Crystal  Symmetry  Case  Theory  Result  expt.
CdKSb  #129  -  SevenNet-0+D3(BJ) (machine-learned potential)  volume per atom 31.2 Å³ per atom  -
TaTiHf2Si4  #47  at 12 gigapascals  PET-MAD-S 1.6 (machine-learned potential)  volume per atom 14.9 Å³ per atom  -
Pt2PdMn  #99  -  DFT-r2SCAN  magnetic moment 1.03 μB per atom  -
ordered Cd0.5Zn0.5Se  #156  -  HSE06@PBE  calculated electronic band gap 1.52 eV  Cd0.5Zn0.5Se (alloy, F-43m): band gap = 2.1 eV (experimental value quoted from Adachi's 2009 compilation)